{"formula": "Y5Sn3", "sg": "P6_3/mcm, #193", "xc": "HSEsol", "volume [Å³ per atom]": 27.7, "experiment": "volume 28.03 Å³/atom (diffraction)"}